rock-salt NaF (Fm-3m) / revTPSS / volume 13 Å³/atom; vs expt.: volume = 12.44 Å³/atom (303 K, diffraction)
Th3Si2 (P4/mbm) / r²SCAN / cohesive energy 6.11 eV per atom
reedmergnerite (NaSi<sub>3</sub>BO<sub>8</sub>) / r²SCAN / calculated least direct gap 6.13 eV
modified-fluorite RuO<sub>2</sub> / revPBE+D3 / elastic constant C33 469 GPa / elastic constant C44 164 GPa / elastic constant C66 164 GPa; vs expt.: C44 = 144 GPa (Brillouin scattering)
half-Heusler YPtSb / r²SCAN+D4 / calculated least direct gap 0.53 eV; vs expt.: band gap = 0.16 eV (high-temperature resistivity)
α-Co (P6<sub>3</sub>/mmc) / revPBE / bulk modulus 200 GPa; vs expt.: bulk modulus = 191.4 GPa (300 K)
ErAu<sub>2</sub> (I4/mmm) / GGA-PBE / volume 21 Å³/atom; vs expt.: volume = 19.94 Å³/atom (diffraction)
SiS2-type BeBr<sub>2</sub> / MS2 / lattice constant a 5.971 Å / lattice constant b 10.944 Å / lattice constant c 5.586 Å; vs expt.: a = 5.569, b = 10.405, c = 5.543 Å (diffraction, on the paper's own axes)
Bi2Ga4O9 (Pbam) / PBE+D3 / elastic constant C33 198 GPa / elastic constant C44 61.0 GPa / elastic constant C66 69.1 GPa
RbTbSe<sub>2</sub> (R-3m) / GGA-PBE / lattice constant c 23.997 Å; vs expt.: a = 4.22, c = 23.631 Å (153 K, X-ray diffraction)
C14 TiCr<sub>2</sub> / SCAN / volume 13 Å³/atom; vs expt.: volume = 14.05 Å³/atom (diffraction)
baddeleyite-type HfO<sub>2</sub> / r²SCAN+rVV10 / cohesive energy 7.99 eV per atom; vs expt.: cohesive energy = 7.6959 eV per atom (monoclinic, 0 K)
monoclinic KYbW<sub>2</sub>O<sub>8</sub> / AM05 / spin moment of Yb 0.81 μB
orthorhombic Ni<sub>4</sub>B<sub>3</sub> / r²SCAN+D3 / formation energy -0.3 eV/atom; vs expt.: formation enthalpy = -179.1 kJ/mol, or -0.2652 eV/atom (orthorhombic, 298 K)
C15 ZrCo2 (Fd-3m) / r²SCAN+D3 / lattice constant a 6.909 Å; vs expt.: a = 6.951 Å (MgCu2 type (C15))
β-SrCN2 (R-3m) / GGA-PBEsol / formation energy -0.9 eV/atom; vs expt.: SrCN2 (phase not stated): formation enthalpy = -0.786 eV/atom (298 K)